DFT results

Within PBEsol, MgSiO₃ in R32 (at 4 GPa) is found to have a volume of 9 Å³/atom. When MgSiO3 (Pbca) at ambient pressure is measured, the volume is 10.39 Å³/atom (diffraction).
Within HSE06+D3(BJ), TaRe₃S₄Se₄ in P3m1 (remark: doubtful) is found to have a volume of 18 Å³/atom.